r2SCAN predicts that RbOs2S6 (space group Fd-3m) has a theoretical bandgap of 0.00 eV.

HSEsol predicts that SnZnSSe (space group P-6m2) has a theoretical bandgap of 1.39 eV.

HSE06 gives SnSi5Ge6 (space group P3m1) (-3% biaxial strain in the (0001) plane) a theoretical bandgap of 0.00 eV.

HSE06@PBE predicts that the indium gallium sulfide InGaS3 (space group Cm) has a theoretical bandgap of 1.91 eV. Measurements on InGaS3 (P61) find a band gap of 2.73 eV (imaging spectroscopic ellipsometry).

HSE06 gives C (space group Fmmm) (+2% uniaxial strain along [100]) a theoretical bandgap of 0.00 eV. Experimentally, C (diamond, Fd-3m) has a band gap of 5.47 eV (undoped).

HSE06@PBE predicts that monoclinic Li2CO3 has a theoretical bandgap of 7.23 eV. As measured, it has an optical gap of 7.5 eV (roughly, between 7.1 and 7.6 eV by the onset's assumed shape, at 295 K, by reflection electron energy loss spectroscopy).

GW (G0W0 from PBE) predicts that alpha-BeCl2 has a theoretical bandgap of 9.23 eV.

rev-vdW-DF2 predicts that the titanium tantalum niobium carbide TiTa2NbC4 (space group R3m) (+1% biaxial strain in the (0001) plane) has a theoretical bandgap of 0.00 eV.

r2SCAN predicts that Ga2ScAlO6 (space group P1) has a theoretical bandgap of 3.82 eV.

HSE06 predicts that a sheet of W2S3Se (+1% uniaxial strain along a shortest lattice vector) has a theoretical bandgap of 2.24 eV.

HSE03 predicts that the cadmium zinc oxide Cd5ZnO6 (space group P-3m1) (remark: doubtful: the step to a band edge, which was taken from another method's bands, may not hold here) has a theoretical bandgap of 0.83 eV. In the lab, Cd5ZnO6 (alloy, Fm-3m) shows an optical gap of 2.88 eV (film, optical absorption).

r2SCAN gives intermetallic ThCd2 (space group P6/mmm) a theoretical bandgap of 0.00 eV.